crystal	space group	system	theory	remark	result	measured
CsRbPdBr5Cl	Imm2	-	rSCAN	doubtful	electron band mass 0.59 m_e	-
YLiTe2	R-3m	-	PBEsol	-	hole eff. mass (directional harmonic avg.) 0.357 m_e	-
HfSiO4	P-3m1	at 0.5 GPa	HSE06@PBE	-	computed electronic band gap 5.45 eV	HfSiO4 (amorphous) at ambient pressure: band gap 6.0 eV
Pt3La3As4	I-43d	-	PET-MAD-S 1.6 (machine-learned potential)	-	formation energy from the elements -1.25 eV per atom	-
ordered AlP0.5As0.5	P-4m2	+2% uniaxial strain along [110], other dimensions held	r²SCAN+rVV10	-	computed min. direct gap 1.700 eV	-
Sn6Cu5Au	C2/m	+1.5% biaxial strain in the (010) plane	PBE	-	average volume per atom 20.4 Å3/atom	-
TaWS4	-	sheet, +3.6% biaxial strain in its plane	LDA	-	computed electronic band gap 0.00 eV	-
Sr3HfTiO7	I4mm	+2.4% biaxial strain in the (001) plane, other dimensions held	LDA+U	-	computed min. direct gap 2.387 eV	-
15R-silicon carbide	-	+2.25% shear strain between [0001] and [11-20]	GFN1-xTB (tight binding)	-	computed electronic band gap 2.22 eV	unstrained SiC (15R, R3m): band gap 3.0 eV (indirect)
layered perovskite MoSr2O4	I4/mmm	-	RPBE	doubtful: it includes the strain energy of another functional's geometry	formation energy from the elements -2.52 eV per atom	-
ordered Ge0.625Si0.375	P3m1	-	GFN1-xTB (tight binding)	-	average volume per atom 23.4 Å3/atom	-
ZrHfBaCaO6	Pm	+1% uniaxial strain along [100]	r2SCAN	-	average volume per atom 14.2 Å3/atom	-
Ni6Mn3SrP5	P63/mmc	-	PBE	-	unit cell dimension a 6.823 Å; unit-cell parameter c 9.773 Å	-
TlYO3	R32	-	MACE-MPA-0 (machine-learned potential)	-	C44 33.70 GPa	-
In2Ge2O7	Fd-3m	-	PBEsol	-	hole eff. mass (directional harmonic avg.) 1.832 m_e	-
nickel selenide (NiSe)	P42/mmc	-	PET-OMat-S (machine-learned potential)	-	average volume per atom 18.8 Å3/atom	NiSe (P63/mmc): volume 15.51 Å³/atom (diffraction)
Zn2HfSnN4	Pc	+1.5% uniaxial strain along [010]	PBE	-	unit cell dimension a 5.470 Å; b 6.892 Å; unit-cell parameter c 5.902 Å; crystallographic density Dx 7.223 g/cc; average distance from each atom to its closest neighbor 2.074 Å; shortest center-to-vertex distance in the N coordination polyhedron 2.062 Å	-
β-silicon nitride	-	started as P63	r2SCAN	-	εs 7.7	static permittivity 7.9 (β, ceramic, 298 K)
germanium selenide (GeSe)	-	ultrathin sheet	r2SCAN	-	E_vac − E_VBM 4.65 eV	-
In4Se3S	Cm	-	HSE06@PBE	-	computed electronic band gap 1.14 eV	-
MgZnO2	P4/mmm	+1.5% biaxial strain in the (001) plane	PBEsol	-	εs 18.6	-
CuY2KS4	Cmcm	-0.5% biaxial strain in the (001) plane	PBEsol	-	computed electronic band gap 0.84 eV	-
strontium fluoride (SrF2)	P42/mnm	-	PBE	-	average volume per atom 20.1 Å3/atom	SrF2 (Fm-3m): volume 15.54 Å³/atom (diffraction)
Ni2MnGe2	Cmcm	+5.4% shear strain between [010] and [100]	PET-OMat-S (machine-learned potential)	-	energy relative to the unstrained structure 5.684 meV per atom; shear stress 2.388 GPa	-
rocksalt tin selenide	Fm-3m	-	LDA	-	average volume per atom 26.3 Å3/atom	volume 27.27 Å³/atom (diffraction)
TiZrBa2O6	Amm2	-1% biaxial strain in the (100) plane	HSEsol	-	computed min. direct gap 4.557 eV	-
Ta3VS7Se	P3m1	on the lattice of Ta3NbS7Se	PBE+D3(BJ)	-	magnetic moment per atom 0.07 μB per atom	-
beta-dimolybdenum nitride	-	+1.5% uniaxial strain along [100]	MACE-MPA-0 (machine-learned potential)	-	energy relative to the unstrained structure 3.766 meV per atom; σ_uniaxial (tensile > 0) 6.402 GPa	-
FeMnSSe	-	ultrathin sheet	WC	doubtful	magnetic moment per atom 0.28 μB per atom	-
Al3YLa2O9	P4/mmm	-0.75% biaxial strain in the (001) plane	PBE	doubtful	hole eff. mass (directional harmonic avg.) 0.970 m_e	-
L12 Cu3Ag	Pm-3m	-2% biaxial strain in the (001) plane	PET-OMat-S (machine-learned potential)	without LO-TO splitting	ω_max(Γ) 227 1/cm	-
ordered W0.5Mo0.5Se2	-	ultrathin sheet	HSE06	doubtful: the gap is so narrow that the bands may be crossed or inverted	computed electronic band gap 0.11 eV	-